Simulation summary

Within PET-OMAD-S (machine-learned potential), BeAg2SnSe4 (I-42m) is found to have an elastic constant C44 of 24.86 GPa, a Poisson's ratio (Hill average) of 0.361, a longitudinal speed of sound in a polycrystal of 3.739 km/s, a transverse speed of sound in a polycrystal of 1.741 km/s and an elastic Debye temperature of 203.0 K.

Sc2AsSe (P63/mmc) was studied in PET-OMAD-S (machine-learned potential), where its elastic constant C44 equals 70.47 GPa and its Poisson's ratio (Hill average) equals 0.249.

Within MACE-MPA-0 (machine-learned potential), TiCoPtAl (I-4m2) is found to have an elastic constant C44 of 97.08 GPa, a Poisson's ratio (Hill average) of 0.339, a longitudinal speed of sound in a polycrystal of 5.529 km/s, a transverse speed of sound in a polycrystal of 2.728 km/s and an elastic Debye temperature of 379.6 K.

Ta2Ni3Al (P63/mmc) was studied in MACE-MPA-0 (machine-learned potential), where its elastic constant C44 equals 72.27 GPa, its Poisson's ratio (Hill average) equals 0.290, its longitudinal speed of sound in a polycrystal equals 5.153 km/s, its transverse speed of sound in a polycrystal equals 2.800 km/s and its elastic Debye temperature equals 390.9 K.

YNi2Cu (R-3m) was studied in PET-OMat-S (machine-learned potential), where its elastic constant C44 equals 23.17 GPa, its Poisson's ratio (Hill average) equals 0.332, its longitudinal speed of sound in a polycrystal equals 4.560 km/s, its transverse speed of sound in a polycrystal equals 2.285 km/s and its elastic Debye temperature equals 302.2 K.

Within PET-OMat-S (machine-learned potential), CuGaAl (P4/nmm) is found to have an elastic constant C44 of 35.11 GPa, a Poisson's ratio (Hill average) of 0.334, a longitudinal speed of sound in a polycrystal of 4.817 km/s, a transverse speed of sound in a polycrystal of 2.407 km/s and an elastic Debye temperature of 317.6 K.

Within Tersoff (force field), germanium-III is found to have an elastic constant C44 of 22.91 GPa, a Poisson's ratio (Hill average) of 0.229, a Vickers hardness (empirical estimate) of 3.326 GPa, a longitudinal speed of sound in a polycrystal of 3.363 km/s, a transverse speed of sound in a polycrystal of 1.995 km/s and an elastic Debye temperature of 235.5 K. Measurements on Ge (Fd-3m) find a longitudinal speed of sound of 5.41 km/s and a transverse speed of sound of 3.26 km/s. Measurements on Ge (diamond, Fd-3m) find a Poisson's ratio of 0.27 (300 K), a Knoop hardness of 800 kgf/mm² (298 K) and a Debye temperature of 370 K (0 K).

Within MACE-MPA-0 (machine-learned potential), Ta2Mo (P4/mmm) is found to have an elastic constant C44 of 44.74 GPa, a Poisson's ratio (Hill average) of 0.382, a longitudinal speed of sound in a polycrystal of 4.766 km/s, a transverse speed of sound in a polycrystal of 2.086 km/s and an elastic Debye temperature of 270.9 K.

Within EAM (force field), Ta2MoCo9 (P-3m1) is found to have an elastic constant C44 of 53.94 GPa, a Poisson's ratio (Hill average) of 0.355, a longitudinal speed of sound in a polycrystal of 5.011 km/s, a transverse speed of sound in a polycrystal of 2.378 km/s and an elastic Debye temperature of 345.3 K.

Within r²SCAN, MgNiO3 (R-3) is found to have an elastic constant C44 of 103.8 GPa, a Poisson's ratio (Hill average) of 0.273, a longitudinal speed of sound in a polycrystal of 8.343 km/s, a transverse speed of sound in a polycrystal of 4.665 km/s and an elastic Debye temperature of 735.7 K.

ScPd4Ga2Al (R-3m) was studied in PET-OMat-S (machine-learned potential), where its elastic constant C44 equals 28.77 GPa, its Poisson's ratio (Hill average) equals 0.375, its longitudinal speed of sound in a polycrystal equals 4.546 km/s, its transverse speed of sound in a polycrystal equals 2.034 km/s and its elastic Debye temperature equals 273.5 K.

Within SevenNet-l3i5 (machine-learned potential), MnPt4Ni5 (P4/m) is found to have an elastic constant C44 of 97.61 GPa, a Poisson's ratio (Hill average) of 0.313, a longitudinal speed of sound in a polycrystal of 4.097 km/s, a transverse speed of sound in a polycrystal of 2.138 km/s and an elastic Debye temperature of 301.9 K.

NaMg2AlSe4 (I-42m) was studied in PET-MAD-S 1.6 (machine-learned potential), where its elastic constant C44 equals 24.25 GPa, its Poisson's ratio (Hill average) equals 0.341, its longitudinal speed of sound in a polycrystal equals 4.371 km/s, its transverse speed of sound in a polycrystal equals 2.147 km/s and its elastic Debye temperature equals 241.0 K.

Fe4Co2SnSi (P-4m2) was studied in PET-OMat-S (machine-learned potential), where its elastic constant C44 equals 132.6 GPa and its Poisson's ratio (Hill average) equals 0.309.

Li2BaO2 (P-3m1) was studied in MACE-MPA-0 (machine-learned potential), where its elastic constant C44 equals 39.69 GPa, its Poisson's ratio (Hill average) equals 0.303, its longitudinal speed of sound in a polycrystal equals 4.851 km/s, its transverse speed of sound in a polycrystal equals 2.580 km/s and its elastic Debye temperature equals 355.4 K.

CaZnCl4 (I41/a) was studied in SevenNet-0 (machine-learned potential), where its elastic constant C44 equals 8.85 GPa, its highest zone-centre vibration of the computed cell equals 279.0 cm⁻¹, its Poisson's ratio (Hill average) equals 0.343, its longitudinal speed of sound in a polycrystal equals 4.211 km/s, its transverse speed of sound in a polycrystal equals 2.057 km/s and its elastic Debye temperature equals 237.5 K.

Within PET-OMAD-S (machine-learned potential), KNaGe2As2 (P3m1) is found to have an elastic constant C44 of 17.42 GPa, a Poisson's ratio (Hill average) of 0.246, a longitudinal speed of sound in a polycrystal of 3.853 km/s, a transverse speed of sound in a polycrystal of 2.235 km/s and an elastic Debye temperature of 252.6 K.

MoNi2Zn (P4/mmm) was studied in PET-OMat-S (machine-learned potential), where its elastic constant C44 equals 121.7 GPa, its Poisson's ratio (Hill average) equals 0.304, its longitudinal speed of sound in a polycrystal equals 5.685 km/s, its transverse speed of sound in a polycrystal equals 3.014 km/s and its elastic Debye temperature equals 431.2 K.

Zr2NiAu3Al2 (P3m1) was studied in EAM (force field), where its elastic constant C44 equals 19.28 GPa and its Poisson's ratio (Hill average) equals 0.458.

ZnHfN2 (I-42d) was studied in MACE-MPA-0 (machine-learned potential), where its elastic constant C44 equals 50.89 GPa, its Poisson's ratio (Hill average) equals 0.340, its longitudinal speed of sound in a polycrystal equals 4.373 km/s, its transverse speed of sound in a polycrystal equals 2.151 km/s and its elastic Debye temperature equals 300.2 K.

La3Al2 (P4/mbm) was studied in PET-OMat-S (machine-learned potential), where its elastic constant C44 equals 26.97 GPa and its Poisson's ratio (Hill average) equals 0.328.

gamma-nickel was studied in GGA-PBEsol, where its elastic constant C44 equals 148.0 GPa, its largest spin moment on one atom equals 0.636 μB, its Poisson's ratio (Hill average) equals 0.295, its longitudinal speed of sound in a polycrystal equals 6.293 km/s, its transverse speed of sound in a polycrystal equals 3.391 km/s and its elastic Debye temperature equals 516.7 K. When it is measured, the C44 is 118.5 GPa (single crystal, 298 K, demagnetised), the ordered moment is 0.6 μB (fcc, for Ni, 0 K, neutron diffraction), the Poisson's ratio is 0.31 (polycrystal, 295 K), the longitudinal speed of sound is 5.83 km/s (298 K, isotropic average from elastic moduli), the transverse speed of sound is 2.96 km/s (polycrystal, 293 K) and the Debye temperature is 450 K (low-temperature value).

Within MACE-MPA-0 (machine-learned potential), YPt2Cu (I4/mmm) is found to have an elastic constant C44 of 56.20 GPa, a Poisson's ratio (Hill average) of 0.340, a longitudinal speed of sound in a polycrystal of 4.033 km/s, a transverse speed of sound in a polycrystal of 1.988 km/s and an elastic Debye temperature of 256.7 K.

SrMgPdAg (R3m) was studied in SevenNet-l3i5 (machine-learned potential), where its elastic constant C44 equals 12.16 GPa, its Poisson's ratio (Hill average) equals 0.296, its longitudinal speed of sound in a polycrystal equals 3.243 km/s, its transverse speed of sound in a polycrystal equals 1.745 km/s and its elastic Debye temperature equals 197.6 K.

Within PET-OMat-S (machine-learned potential), TiNbMnRu (P4mm) is found to have an elastic constant C44 of 68.53 GPa, a Poisson's ratio (Hill average) of 0.306, a longitudinal speed of sound in a polycrystal of 6.191 km/s, a transverse speed of sound in a polycrystal of 3.274 km/s and an elastic Debye temperature of 445.8 K.

V3W2Al (P4/mmm) was studied in PET-OMat-S (machine-learned potential), where its elastic constant C44 equals 68.06 GPa, its Poisson's ratio (Hill average) equals 0.324, its longitudinal speed of sound in a polycrystal equals 5.312 km/s, its transverse speed of sound in a polycrystal equals 2.708 km/s and its elastic Debye temperature equals 369.1 K.

SrPdZnSn2 (P4/nmm) was studied in MACE-MPA-0 (machine-learned potential), where its elastic constant C44 equals 16.24 GPa, its Poisson's ratio (Hill average) equals 0.356, its longitudinal speed of sound in a polycrystal equals 3.355 km/s, its transverse speed of sound in a polycrystal equals 1.585 km/s and its elastic Debye temperature equals 183.2 K.

Within PET-OMat-S (machine-learned potential), Ba2MgAu (P4/mmm) is found to have an elastic constant C44 of 13.30 GPa, a Poisson's ratio (Hill average) of 0.281, a longitudinal speed of sound in a polycrystal of 2.570 km/s, a transverse speed of sound in a polycrystal of 1.420 km/s and an elastic Debye temperature of 141.5 K.

Within PET-OMat-S (machine-learned potential), Fe2Pd3Au (P4/mmm) is found to have an elastic constant C44 of 71.03 GPa, a Poisson's ratio (Hill average) of 0.342, a longitudinal speed of sound in a polycrystal of 4.321 km/s, a transverse speed of sound in a polycrystal of 2.115 km/s and an elastic Debye temperature of 288.2 K.

RbScF2Cl2 (P4/mmm) was studied in PET-MAD-S 1.6 (machine-learned potential), where its elastic constant C44 equals 13.74 GPa, its Poisson's ratio (Hill average) equals 0.277, its longitudinal speed of sound in a polycrystal equals 5.135 km/s, its transverse speed of sound in a polycrystal equals 2.852 km/s and its elastic Debye temperature equals 331.4 K.

CsSrBi (P4/nmm) was studied in MACE-MPA-0+D3(BJ) (machine-learned potential), where its elastic constant C44 equals 5.13 GPa, its Poisson's ratio (Hill average) equals 0.313, its longitudinal speed of sound in a polycrystal equals 2.214 km/s, its transverse speed of sound in a polycrystal equals 1.156 km/s and its elastic Debye temperature equals 106.8 K.

Within GGA-PBEsol, Zr2V3Ir (R-3m) is found to have an elastic constant C44 of 78.19 GPa and a Poisson's ratio (Hill average) of 0.337.